| Compound | Symmetry | Case | measured | Functional | Remark | Calculated VBM–CBM gap [eV] |
|---|---|---|---|---|---|---|
| ordered PbS0.8Se0.2 | R-3m | - | - | BLYP | - | 0.56 |
| Ni3In2Bi2 | C2/m | - | - | r2SCAN+SOC | - | 0.00 |
| Ti2STe2Se | - | sheet | - | GGA-PBEsol | - | 0.00 |
| MgZnTe2 | R3m | - | - | r2SCAN meta-GGA | - | 1.87 |
| ordered Si0.875Ge0.125 | P-43m | - | - | GGA-PBE | - | 0.42 |
| orthorhombic NiGe | - | (1 0 0) facet, slab thickness = 10.6 Å | - | PW91 | - | 0.00 |
| BaFI | - | sheet | - | GGA-PBE | - | 4.56 |
| CaSiTe3 | R3m | free-standing 2D crystal, 2-layer | - | rev-vdW-DF2 | - | 0.00 |
| tetradymite-type Sb2SeTe2 | R-3m | - | band gap 0.34 eV (296 K, optical transmission) | WC | - | 0.00 |
| ordered GaTe0.5Se0.5 | P-6m2 | - | GaTe0.5Se0.5 (alloy, monoclinic, C2/m): band gap 1.8 eV (nanostructure, photoluminescence) | HSE06 hybrid DFT | - | 0.82 |
| Sn3S2Se3Te | Cm | sheet, 1 layer | - | PBE+D3(BJ) | - | 0.00 |
| Ge2Bi2Te5 | Cm | - | - | revPBE | doubtful | 0.31 |
| α-NaS | P-62m | - | - | HSE06 hybrid DFT | - | 1.93 |
| CuPt-type In0.5Ga0.5P | - | (11-20) facet, slab thickness = 4.1 Å | bulk In0.5Ga0.5P (CuPt-ordered, R3m): band gap 1.85 eV (298 K, ordered alloy, smallest gap observed) | HSE06@PBE | - | 2.61 |
| AlTe | - | sheet | - | r2SCAN meta-GGA | - | 1.81 |
| AgTcO4 | I41/a | - | - | r2SCAN meta-GGA | - | 1.29 |
| Ga3TeSe2 | - | free-standing 2D crystal | - | r2SCAN meta-GGA | - | 2.16 |
| rock-salt BaSe | Fm-3m | (0 0 1) facet, slab thickness = 13.1 Å | bulk BaSe (NaCl structure, Fm-3m): band gap 3.42 eV (2 K, indirect, X-Gamma) | HSE06@PBE | - | 2.72 |
| ZrSnS4 (zirconium tin sulfide) | Imma | - | - | HSE06@PBE | - | 1.16 |
| VAlO3 (vanadium aluminum oxide) | R-3 | - | - | r2SCAN meta-GGA | - | 0.00 |
| alpha-quartz GeO2 | - | (0001) facet, slab thickness = 9.5 Å | bulk GeO2 (hexagonal, quartz type, P3121): band gap 6.6 eV | r2SCAN meta-GGA | - | 4.21 |
| β-Sn3N4 | P63/m | (0001) surface, 3.4 Å film | bulk Sn3N4 (γ, spinel, Fd-3m): band gap 1.6 eV (direct, approximate) | GGA-PBE | - | 1.22 |
| Zr2NbC3 (zirconium niobium carbide) | Immm | - | - | GGA-PBEsol | - | 0.00 |
| cubic SrF2 | Fm-3m | (1 1 0) facet, slab thickness = 10.4 Å | - | PW91 | - | 5.37 |
| ordered Ge0.25Si0.75 | R3m | (11-20) facet, 3.9 Å thick hydrogen-passivated film | - | GGA-PBEsol | - | 2.05 |
| vacancy-ordered double perovskite Cs2SnCl6 | Fm-3m | (111) surface, 18.6 Å film | bulk Cs2SnCl6 (vacancy-ordered double perovskite, Fm-3m): band gap 3.9 eV | r2SCAN meta-GGA | - | 3.30 |
| Sb2Se3 | - | sheet | - | HSEsol | - | 1.44 |
| Hf5CN4 | I4/m | (1 1 0) facet, slab thickness = 15.3 Å | - | vdW-DF-cx | - | 0.00 |
| CaN2 (calcium nitride) | - | (100) slab, thickness of about 9 Å, with substitution of the outermost Ca by Sr | - | GGA-PBE | - | 0.00 |
| Hf2InN3 (hafnium indium nitride) | Immm | - | - | GGA-PBE | - | 0.00 |
| Ga2AlN3 | Imm2 | (010) surface, 4.7 Å film | Ga2AlN3 (alloy, P63mc): band gap 4.09 eV (film, photoluminescence peak) | GGA-PBE | - | 1.30 |
| In4Sb3As | I-42m | - | - | RPBE+D3 | - | 0.00 |